DFT results

| Crystal | Symmetry | System | Functional | Cell volume per atom [Å³/atom] | experiment |
|---|---|---|---|---|---|
| S3 Se1 Te2 Zn6 | C2 | - | PBEsol | 22 | - |
| Ge1 Sc1 Te1 | P4/nmm | - | optB88-vdW | 23 | - |
| magnesium boron nitride | P4/mmm | - | r2SCAN | 11 | Mg3BN3 (P63/mmc): volume = 12.46 Å³/atom (diffraction) |
| Al1 As1 Ga3 N3 | Pm | +2.4% equibiaxial strain in (001) | HSE06 | 14 | - |
| monocalcium aluminate | P21/m | +1.6% equibiaxial strain in (001) | r2SCAN | 11 | unstrained CaAl2O4 (P21/c): volume = 12.76 Å³/atom (diffraction) |
| Sb2 Ta3 | R-3m | - | LDA | 20 | - |
| Sr2Au2ZnSi5 | Amm2 | -0.5% uniaxial strain along [100] | r2SCAN | 20 | - |
| C1 Ge3 Si6 Sn2 | Fmm2 | - | r2SCAN | 22 | - |
| B2 Sc1 W1 | Amm2 | - | SevenNet-l3i5 (machine-learned potential) | 11 | - |
| Fe5 Ir1 | C2/m | - | HSE06 | 13 | - |
| Fe1 W3 | Cmmm | - | PBEsol | 15 | - |
| Hf1 Zr2 | P6/mmm | -1.5% equibiaxial strain in (0001) | rev-vdW-DF2 | 22 | - |
| dicopper oxide | Pn-3m | +3% strain applied along the [110] axis | MS0 | 13 | unstrained Cu2O (Pn-3m): volume = 12.96 Å³/atom (diffraction) |
| Al4 Ba1 Zn3 | P4/mmm | - | PET-MAD-S 1.6 (machine-learned potential) | 20 | - |
| Ti4ZrRh | P4/mmm | - | TM | 17 | - |
| ordered Sn0.375Si0.125Ge0.5 | P-43m | - | HSE06 | 27 | - |
| P2 Se1 | P21/m | - | BEEF-vdW | 23 | - |
| Sn3PtS4Se2Te2 | P1 | - | HSE06+D3(BJ) | 23 | - |
| Ge2 La1 Pd1 Zn1 | I-4m2 | - | PET-OMAD-S (machine-learned potential) | 19 | - |
| V2B3 | Cmcm | +3% uniaxial strain along [100] | HSE06 | 8 | unstrained V2B3 (Cmcm): volume = 8.41 Å³/atom (diffraction) |
| 3C-silicon carbide | - | - | PET-OMat-S (machine-learned potential) | 10 | volume = 10.35 Å³/atom (diffraction) |
| Al1 Mn1 Si1 | Pnma | - | HSEsol | 12 | - |
| Ir4 Mg1 Y1 | F-43m | - | r2SCAN+rVV10 | 17 | - |
| tantalum monoxide | R-3m | at a pressure of 4 GPa | vdW-DF3-opt1 | 11 | TaO (Fm-3m) at ambient pressure: volume = 10.81 Å³/atom (diffraction) |